| Crystal | Space group | System | Theory | low-frequency dielectric constant | measured |
|---|---|---|---|---|---|
| orthorhombic MgSiN2 | Pna21 | biaxially strained by +0.8% in the (001) plane | r²SCAN | 8.5 | unstrained MgSiN2 (Pna21): static permittivity 9.5 (powder) |